Computed values

Within r²SCAN, α-salt of tartar is found to have a mean Bader effective charge Q_B of K of 0.87 e, a mean Bader effective charge Q_B of C of 2.32 e and a mean Bader effective charge Q_B of O of -1.35 e.

AlAg2Mg4 (space group R-3m, No. 166) was studied in r²SCAN, where its occupation n_4d per Ag atom equals 9.9, its occupied Ag 4d band centre relative to E_F equals -5.69 eV, its occupation n_3p per Al atom equals 3.5 and its occupied Al 3p band centre relative to E_F equals -2.92 eV.

Within r²SCAN, Ag4SiO4 (space group P42/n) is found to have an average volume per atom of 14.5 Å^3/atom. In the lab, it shows a volume of 14.75 Å³/atom (diffraction).

C5H16N2O11S2U (space group P-1) was studied in r2SCAN+rVV10, where its effective mass of holes at an angle of 3° to [11−1] equals 12 m₀ and its effective mass of holes at an angle of 20° to [1−11] equals 32 m₀.

Within r²SCAN, Pt5Ni (space group P-62m, No. 189) is found to have a calculated E_g^SOC of 0.00 eV.

Within HSE06, FeHgCl14 (space group C2, No. 5) is found to have a calculated E_g^dir of 1.12 eV and a calculated E_g^SOC of 1.11 eV.

C15H7FO2 (space group P-1, No. 2) was studied in r2SCAN+rVV10, where its electron m* at 15° relative to [10−1] equals 20 m₀ and its conduction-band effective mass 10° off the ac-plane normal equals 35 m₀.

Within HSE06, C4H16Cl6N2Ti (space group Pnnm, No. 58) is found to have a calculated E_g^dir of 3.60 eV and a calculated E_g^SOC of 3.59 eV.

Within r²SCAN, CoNi3 (space group P4/nmm) is found to have a site-projected magnetic moment of Co of 1.97 μ_B. In experiments on CoNi3 (alloy, Fm-3m), the ordered moment is 1.9 μB (for Co, neutron diffuse scattering).

Within r²SCAN, Al3Pd12Mg (space group P4/mmm, No. 123) is found to have a ρλ product along the least favorable axis of 12.9 ×10⁻¹⁶ Ω m².

Within r²SCAN, Al5Rh4Ni (space group P4/mmm, No. 123) is found to have a DOS at E_F of 0.33 per eV per atom.

AuPtLa2Ge4 (space group Amm2, No. 38) was studied in r²SCAN, where its DOS at E_F equals 0.35 per eV per atom.